According to DFT-PBE, TiWN2 (space group P4/mmm, no. 123) has an atomic volume of 9.9 A^3/atom.
At the PET-OMat-S (machine-learned potential) level, Li2CoCuO4 (space group I-4m2, no. 119) shows a lowest zone-centre optic mode frequency (negative when imaginary) of 172.0 cm^-1.
At the DFT-PBEsol level, B1 lead sulphide (+2% uniaxial strain along [110]) shows an atomic volume of 25.9 A^3/atom. Measurements on unstrained PbS (Fm-3m) find a volume of 25.98 Å³/atom (200 K, diffraction).
According to CHGNet 0.3.0 (machine-learned potential), alpha-caesium chloride (+0.75% biaxial strain in the (001) plane) has a strain energy of 0.419 meV atom⁻¹ and an avg. in-plane stress (+ = tension) of 0.215 GPa.
According to GW (G0W0 from PBE), MgZn3O4 (space group P3m1) (+1% biaxial strain in the (11-20) plane) has a calculated min. direct gap of 2.450 eV. Experimentally, Mg0.25Zn0.75O (alloy, wurtzite, P63mc) has a band gap of 3.8 eV (film, 300 K, optical absorption).
According to DFT (LDA), wurtzite ZnS (space group P63mc) (+2% biaxial strain in the (10-10) plane) has a calculated band-gap energy of 1.59 eV. Experimentally, unstrained ZnS (2H, P63mc) has a band gap of 3.91 eV (2 K, gap at Gamma).
According to PET-OMat-S (machine-learned potential), Hf2Ti5IrSi8 (space group Pm, no. 6) (+2.4% biaxial strain in the (010) plane) has a strain energy of 12.84 meV atom⁻¹ and an avg. in-plane stress (+ = tension) of 5.199 GPa.
At the BLYP level, HfZr3O8 (space group C2/m, no. 12) (-1.5% uniaxial strain along [010]) shows a calculated band-gap energy of 3.70 eV.
According to DFT-PBE, PtNi3GeSi3 (space group Pm, no. 6) (-1.5% uniaxial strain along [001]) has an electronic DOS in a window of about ±0.2 eV centered on the Fermi energy of 0.311 states/eV per atom, a strain energy of 1.238 meV atom⁻¹ and a uniaxial stress σ (positive in tension) of -2.089 GPa.
According to BLYP, CsAuAgCl3 (space group Ama2, no. 40) (+3.6% biaxial strain in the (001) plane, other dimensions held) has a hole conductivity effective mass (directional harmonic mean) of 4.275 m_e.
At the LAK level, ZrSnTe4 (space group P-4m2, no. 115) shows an electronic DOS in a window of about ±0.2 eV centered on the Fermi energy of 0.429 states/eV per atom.
According to MACE-MPA-0 (machine-learned potential), Ba3Hf2SnO9 (space group P-3m1, no. 164) (remark: without LO-TO splitting) has a highest Γ-point phonon frequency of 729 cm^-1.